At the r²SCAN level, CsSnH (P2₁/m, No. 11) shows an electron effective mass of 0.20 electron masses. At the optB88-vdW level, Mo₃Ir (P3m1, No. 156) (in the Ru₃Ir lattice) shows a computed band gap of 0.00 eV. Experimentally, unstrained Mo3Ir (Pm-3n) has a band gap of 0 eV (a metal, no gap).